First-principles data

According to DFT-r2SCAN, monoclinic MgZn₂ (C2/c) has a volume of 16.3 Å³/atom. Measurements on MgZn2 (P63/mmc) find a volume of 16.23 Å³/atom (diffraction).
At the r2SCAN+rVV10 level, monoclinic Mn₂S₆Ta (C2/m) shows a volume of 18.7 Å³/atom.
According to DFT-HSE06, monoclinic AgCuGa₂Se₂Te₂ (C2) has a volume of 26.4 Å³/atom.
At the DFT-PBEsol level, monoclinic In₂Te₃Zr (C2/m) shows a volume of 29.9 Å³/atom.
At the PBEsol+D3(BJ) level, Rb4CdP2 (R-3m) shows a volume of 36.7 Å³/atom.
According to DFT-HSE06, monoclinic AlAs₂Ga₂P (C2/m) has a volume of 18.0 Å³/atom.
According to MACE-MPA-0 (machine-learned potential), orthorhombic GaInO₅Sr₂ (Ima2) has a volume of 15.1 Å³/atom.
According to DFT-r2SCAN, rhombohedral CaO₃Ti (R-3) has a volume of 12.1 Å³/atom. Experimentally, CaO3Ti (Pnma) has a volume of 11.17 Å³/atom (diffraction).
At the r2SCAN+rVV10 level, rhombohedral F₂NiPt (R-3m) shows a volume of 14.2 Å³/atom.
According to MACE-MPA-0 (machine-learned potential), TiIr4Al5 (P4/mmm) has a volume of 14.1 Å³/atom.
According to SevenNet-0 (machine-learned potential), monoclinic CaRb₂S₄Zn₂ (C2/m) has a volume of 25.9 Å³/atom.
At the DFT-PBEsol level, triclinic In₃S₄Se₂Y₃ (P1) shows a volume of 25.6 Å³/atom.
According to DFT-PBEsol, monoclinic Sc₆SeTe₂ (C2/m) has a volume of 22.0 Å³/atom.
At the DFT-r2SCAN level, orthorhombic CoV₁₁ (Immm) shows a volume of 12.9 Å³/atom.
At the rVV10 level, monoclinic Nb₂NiS₄Se₂ (C2/m) shows a volume of 20.4 Å³/atom.
At the DFT-r2SCAN level, Bi4MoWO12 (C2) shows a volume of 14.0 Å³/atom.
At the DFT-r2SCAN level, Nb4W2Mo3 (P-3m1) shows a volume of 16.6 Å³/atom.
At the DFT-r2SCAN level, Mg3Pt2PdGa3 (P-62m) shows a volume of 16.7 Å³/atom.
According to B3PW91, Na2O (P-3m1) has a volume of 20.6 Å³/atom. When Na2O (Fm-3m) is measured, the volume is 14.25 Å³/atom (diffraction).
According to DFT-PBEsol, tetragonal CrMn₂Ni (P4/mmm) (remark: doubtful) has a volume of 11.3 Å³/atom.
According to DFT-r2SCAN, monoclinic ordered Ir₂Si₀.₂₅Ge₀.₇₅ (Pm) has a volume of 14.1 Å³/atom.
According to DFT-PBEsol, monoclinic Mg₅S₆Sr (C2/m) has a volume of 18.9 Å³/atom.
At the MACE-MPA-0+D3(BJ) (machine-learned potential) level, Ba2In2O5 (C2/m) shows a volume of 17.7 Å³/atom. When Ba2In2O5 (Ima2) is measured, the volume is 16.97 Å³/atom (diffraction).
At the MACE-MPA-0 (machine-learned potential) level, tetragonal Ge₂InLa₂ (P4/mbm) shows a volume of 26.4 Å³/atom.
According to SevenNet-l3i5 (machine-learned potential), monoclinic In₂O₉Y₄ (Cm) has a volume of 13.8 Å³/atom.
At the MACE-MPA-0 (machine-learned potential) level, Rh7Ge (Pmm2) shows a volume of 14.1 Å³/atom.
According to PET-OMAD-S (machine-learned potential), tetragonal AgAl₂LiSe₄ (I-4) has a volume of 23.4 Å³/atom.
At the Stillinger-Weber (force field) level, rhombohedral Cd₄STe₄Zn (R3m) shows a volume of 30.8 Å³/atom.
According to DFT-PBEsol, monoclinic S₃Sc₂Se₃Zr₂ (Pm) has a volume of 22.1 Å³/atom.
According to PET-OMat-S (machine-learned potential), orthorhombic MgS₂Se₂Zn₃ (Pmm2) has a volume of 22.6 Å³/atom.
According to PET-OMat-S (machine-learned potential), monoclinic La₈P₄S₂Se (C2/m) has a volume of 28.6 Å³/atom.
At the MACE-MPA-0 (machine-learned potential) level, tetragonal MoNTi (P4/nmm) shows a volume of 11.6 Å³/atom.